According to DD-RSH-CAM, La2YScO6 (#1) has a theoretical electronic band gap of 7.03 eV.
According to r2SCAN meta-GGA, YHfZn4 (#123) (lattice parameters set to YHfCu4 values) has a ρ_0λ along c of 9.051 10⁻¹⁶ Ω m².
According to HSE06 hybrid DFT, ScTaC2 (R-3m) has a theoretical electronic band gap of 0.00 eV.
At the PET-MAD-S 1.6 (machine-learned potential) level, LaYAgZn (#99) shows a C44 of 24.78 GPa, a Hill-averaged Poisson ratio of 0.328, a longitudinal acoustic velocity (polycrystalline average) of 3.509 km/s, a v_t (polycrystal) of 1.774 km/s and a Debye temperature from elastic wave velocities of 202.4 K.
According to LDA (VWN), NaAlSe2 (#164) has a CBM effective mass of 0.39 m_e.
At the HSE06 hybrid DFT level, Ir3Pd3Ge2Si (Amm2) shows a theoretical electronic band gap of 0.00 eV.
At the PBEsol+D3(BJ) level, Au2ZnSiS2Te2 (C2) shows an atomic volume of 24.6 Å³ per atom.
Measurements on Ti2Sn (P63/mmc) find a volume of 17.81 Å³/atom (diffraction). According to DFT (PBEsol), Ti2Sn (#189) has an atomic volume of 18.2 Å³ per atom.
At the r2SCAN meta-GGA level, Ag2HgPbS2Se2 (#42) shows a near-Fermi-level density of states (DOS, window half-width ≈ 0.2 eV) of 0.124 states/eV per atom.
According to HSE06+D3(BJ), V3MoS5Se3 (P3m1) (on the lattice of W3MoS5Se3) has a near-Fermi-level density of states (DOS, window half-width ≈ 0.4 eV) of 0.070 states/eV per atom, a degree of spin polarisation around E_F of -49.07 % and a largest single-site spin moment (m_max) of 1.052 μB.
According to HSE06 hybrid DFT, half-Heusler ZrPdSn has a theoretical electronic band gap of 0.69 eV.
According to MACE-MPA-0 (machine-learned potential), CdSb2 (#98) (+1.5% (110) biaxial strain, out-of-plane dimension fixed) has a strain energy E_s of 3.072 meV/atom and an average in-plane stress (tensile positive) of 0.921 GPa.
According to optB86b-vdW, Hf2SnS2Se4 (P3m1) (+1.5% biaxial strain in the (0001) plane) has an atomic volume of 24.9 Å³ per atom.
According to PET-OMat-S (machine-learned potential), MnPt5 (#65) ((010) in-plane biaxial strain of +1%) has a softest optical mode frequency at q = 0 (negative if unstable) of 90.04 1/cm.
Measurements on unstrained SrCO3 (Pnma) find a volume of 12.95 Å³/atom (diffraction). At the DFT-LDA level, SrCO3 (strontium carbonate) (#160) (uniaxial strain ε = -0.75% along [0001]) shows an atomic volume of 11.9 Å³ per atom.
At the EV93 level, K4AuCl3 (Pm-3m) shows a relative permittivity ε_r (electronic contribution, averaged over directions) of 2.493, a zero-frequency electronic refractive index (directional average) of 1.579 and a Δn (n_e − n_o) of 0.000.
At the HISS level, Y3Fe2Zn (#123) shows a near-Fermi-level density of states (DOS, window half-width ≈ 0.2 eV) of 0.465 states/eV per atom, a degree of spin polarisation around E_F of 3.71 % and a largest single-site spin moment (m_max) of 3.506 μB.
According to DFT-LDA, TiReS3Se (#156) (remark: doubtful: it includes the strain energy of another functional's geometry) has a ΔE_f of -0.84 eV/atom.
At the HSE06 hybrid DFT level, NbIr2 (#139) (remark: doubtful: it relaxed to a cell whose proportions differ from the given one's by over 8%) shows a ΔE_f of -0.23 eV/atom.
As measured, unstrained V2O5 (Pmmn) has a smallest direct gap of 2.3 eV (powder, diffuse reflectance). At the evGW0@PBEsol level, B-vanadium(V) oxide (under +3% shear between [001] and [010]) shows a theoretical minimum direct energy gap of 3.342 eV.
At the r2SCAN meta-GGA level, Si2Ge3C (#44) shows a largest C–ligand distance in the first coordination shell of 2.135 Å.
According to r2SCAN meta-GGA, LaSc2Ga2N5 (#166) has a hole effective mass (harmonic mean over directions) of 0.752 m_e.
According to r2SCAN meta-GGA, GeC (P-6m2) (-2% biaxial strain in the (0001) plane) has a strain energy E_s of 15.98 meV/atom and an average in-plane stress (tensile positive) of -10.72 GPa.
At the HSE03 level, PdNi2Ga (#123) (lattice parameters set to PdNi2Al values) shows a near-Fermi-level density of states (DOS, window half-width ≈ 0.2 eV) of 0.260 states/eV per atom, a degree of spin polarisation around E_F of 1.48 % and a largest single-site spin moment (m_max) of 0.763 μB.
At the MS1 level, Y2CS (#160) (-2.25% (11-20) biaxial strain, out-of-plane dimension fixed) shows a strain energy E_s of 17.39 meV/atom and an average in-plane stress (tensile positive) of -6.554 GPa.
According to r2SCAN meta-GGA, Y2ScCu3O6 (#12) has a static dielectric constant κ of 11.2.
At the r2SCAN meta-GGA level, Ba2LuBiO6 (R-3) shows an atomic volume of 15.5 Å³ per atom.
According to SCAN+rVV10, HfZr2Ir6Pt3 (#12) has an atomic volume of 15.0 Å³ per atom.
According to HSE06 hybrid DFT, SrRh2As2 (#139) (remark: without LO-TO splitting) has a highest phonon wavenumber at q = 0 (without LO–TO splitting) of 256 1/cm.
At the HSE06 hybrid DFT level, Sc4HfTiIn6 (I4/mmm) (+2.25% biaxial strain in the (001) plane, other dimensions held) shows a net spin moment of 0.30 μ_B/atom.
At the DFT (PBEsol) level, Y4Rh4Pb3Si (#107) shows a near-Fermi-level density of states (DOS, window half-width ≈ 0.4 eV) of 0.717 states/eV per atom, a G_H of 35.44 GPa, a Hill-averaged Young's modulus of 93.64 GPa, an ω_max(Γ) of the simulation cell of 293.8 1/cm, an alloy formation enthalpy from the P4/nmm parent compounds YRhSi and YRhPb of 39.98 meV/atom and a Hill-averaged Poisson ratio of 0.321.
According to MACE-MPA-0+D3(BJ) (machine-learned potential), CaZrP2O8 (C2/m) (remark: without LO-TO splitting) has a highest phonon wavenumber at q = 0 (without LO–TO splitting) of 1157 1/cm.